According to DFT-r2SCAN, TiPd6Au5 [Cmmm] has a product of resistivity and electron mean free path along the least favourable axis of 16.2 ×10⁻¹⁶ Ω m².
At the DFT-r2SCAN level, KGa2VO6 [C2/c] shows a calculated VBM–CBM gap of 3.36 eV.
At the DFT-HSE06 level, K2SeO4 [Pnma] shows a calculated VBM–CBM gap of 5.99 eV.
According to DFT-r2SCAN, FeNi [P-3m1] has a magnetic moment on the iron atom of 2.84 μB and a magnetic moment on the nickel atom of 0.77 μB. When Fe0.5Ni0.5 (alloy, Fm-3m) is measured, the ordered moment is 2.54 μB (single crystal, for Fe, 300 K, disordered, neutron scattering). When FeNi (alloy, Fm-3m) is measured, the ordered moment is 0.6 μB (for Ni, neutron diffuse scattering).
At the DFT-r2SCAN level, Rh4Sb3As [Pm] shows an enthalpy of formation of -0.50 eV/atom.
According to r2SCAN+rVV10, La2Se3 [Pnma] has an energy separation ΔE to the next valence band of 0.18 eV.
At the r2SCAN+rVV10 shifted to the HSE06 gap level, Tl2UO2F4 [C2/m] shows a direct optical absorption onset E_onset at 1 μm⁻¹ of 4.08 eV, a calculated absorption onset relative to the band gap of 0.12 eV, a direct optical absorption onset E_onset at 10 μm⁻¹ of 5.92 eV, an optical absorption coefficient for vertical transitions at a wavelength of 589 nm of 0.00 per μm and an ideal solar conversion efficiency of a 0.5 micron thick PV cell without phonon-assisted absorption of 0.0 %.
According to DFT-r2SCAN, Sc6MgHf [P4/mmm] has a normalized volume derivative of the magnetic moment, (V/M)(dM/dV) of 1.18 and a bulk modulus B of 56.9 GPa.